Simulation summary

crystal, symmetry, case, lab value, theory, remark, result
trigonal Te, -, (0001) in-plane biaxial strain of +2%, -, PBEsol+D3(BJ), -, lowest Γ-point phonon frequency excluding acoustic modes (imaginary reported as negative) 82.27 cm-1
TaNb2C3, C2/m, "C2/m-ordered, unlike-pair fraction 50%", -, r²SCAN, -, cell volume per atom 11 Å3/atom
LaO2, Fm-3m, at 4 GPa, -, PBEsol, -, cell volume per atom 15 Å3/atom
CuPt-ordered In0.5Ga0.5Sb, R3m, (0001) in-plane biaxial strain of -0.8%, -, PBE, -, out-of-plane strain ε⊥ for the (0001) orientation 0.412 %
MnSe, P6_3/mmc, (11-20) in-plane biaxial strain of +3.6%, -, PBE, not the ground state, magnetic moment 2.1 μ_B/atom
ordered Ge0.5Sn0.5Se2, -, sheet, -, GLLB-SC, -, calculated band gap 0.7 eV
ScSb3SeTe5, Pm, -, -, vdW-DF-C09, -, cell volume per atom 31 Å3/atom
wurtzite Si0.5Ge0.5, P6_3mc, (10-10) in-plane biaxial strain of +1.6%, -, GFN1-xTB (tight binding), -, strain-induced change in total energy 5.364 meV/atom; mean in-plane stress σ∥ (positive = tensile) 2.263 GPa
Sr2ZrNbO6, P4/mmm, -, -, MACE-MPA-0 (machine-learned potential), -, compression modulus 159 GPa
ordered InP0.5As0.5, P-4m2, -, -, r²SCAN, -, compression modulus 63 GPa
rutile TiO2, -, (100) in-plane biaxial strain of -3%, unstrained TiO2 (P42/mnm): volume 10.41 Å³/atom (diffraction), LDA, -, cell volume per atom 10 Å3/atom
SnGeSb2Te5, Cm, +1% uniaxial strain parallel to [001], -, HSE03, -, calculated band gap 0.0 eV